According to SCC-DFTB (tight binding), metallic silver (biaxially strained by -0.75% in the (111) plane) has a density of states within about 0.2 eV of the Fermi energy of 0.335 states/eV per atom, an average electron speed at the Fermi level of 11.72 10⁵ m/s, a strain energy of 0.875 meV atom⁻¹ and a mean in-plane stress (negative in compression) of -1.067 GPa.
At the LDA level, Pt4GeSe5 (space group R-3m) (remark: doubtful) shows a density of states within about 0.2 eV of the Fermi energy of 0.447 states/eV per atom.
At the LDA level, NiS2 (space group P-3m1) (remark: doubtful: it relaxed to a cell whose proportions differ from the given one's by over 8%) shows a density of states within about 0.2 eV of the Fermi energy of 0.461 states/eV per atom and an average electron speed at the Fermi level of 4.883 10⁵ m/s.
At the MS1 level, Zr2Co3NiSi4 (space group C222) shows a density of states within about 0.2 eV of the Fermi energy of 0.383 states/eV per atom, a spin polarization around the Fermi energy of 0.68 % and a maximum atom-resolved spin moment of 0.600 Bohr magnetons.
At the LDA level, Ta5Nb4 (space group Fmmm) shows a density of states within about 0.2 eV of the Fermi energy of 1.422 states/eV per atom.
At the OFR2 level, CoPt2Cu3 (space group Pmmm) shows a density of states within about 0.2 eV of the Fermi energy of 0.577 states/eV per atom, a spin polarization around the Fermi energy of -35.20 % and a maximum atom-resolved spin moment of 1.942 Bohr magnetons.
According to LDA+U, LaPd3B (space group Pm-3m) has a density of states within about 0.2 eV of the Fermi energy of 0.859 states/eV per atom.
According to r2SCAN-L, neodymium copper oxide (space group I4/mmm) has a density of states within about 0.2 eV of the Fermi energy of 0.773 states/eV per atom, a spin polarization around the Fermi energy of 88.93 % and a maximum atom-resolved spin moment of 2.699 Bohr magnetons. Experiment gives it an ordered moment of 1.3 μB (for Nd, roughly, at 0.4 K, by neutron scattering, on a single crystal).